Calculated properties

Compound; Symmetry; Theory; Bulk modulus [GPa]; measured
CuCrO₂; R3̄m; r2SCAN+U; 170; bulk modulus = 156 GPa (3-layer polytype, powder, synchrotron XRD in diamond anvil cell)